tetragonal titanium niobium nitride TiNbN₂ in No. 123, +1% strain applied along the [001] axis / rev-vdW-DF2 / cell volume per atom: 10.3 Å^3/atom
tetragonal NbAg intermetallic in No. 129 / DFT (PBEsol) / cell volume per atom: 17.3 Å^3/atom
cubic Eu₃Ir₄Pb₄ intermetallic in No. 217 / PBE+U / cell volume per atom: 26.1 Å^3/atom
orthorhombic zirconium titanium molybdenum silicide ZrTi₂MoSi₈ in No. 21, -2.4% strain applied along the [001] axis / DFT (PBE) / cell volume per atom: 14.4 Å^3/atom
trigonal tantalum vanadium carbide Ta₅VC₆ in No. 164 / PET-MAD-S 1.6 (machine-learned potential) / cell volume per atom: 10.7 Å^3/atom
monoclinic CuIn₄ intermetallic in No. 12, 1.5 GPa / PET-MAD-S 1.6 (machine-learned potential) / cell volume per atom: 22.0 Å^3/atom
rock salt cadmium telluride / PET-OMAD-S (machine-learned potential) / cell volume per atom: 26.9 Å^3/atom; vs lab value: CdTe (F-43m): volume = 34.01 Å³/atom (diffraction)
rhombohedral CuZn intermetallic in No. 166 / MACE-MPA-0 (machine-learned potential) / cell volume per atom: 13.1 Å^3/atom; vs lab value: CuZn (Pm-3m): volume = 12.77 Å³/atom (diffraction)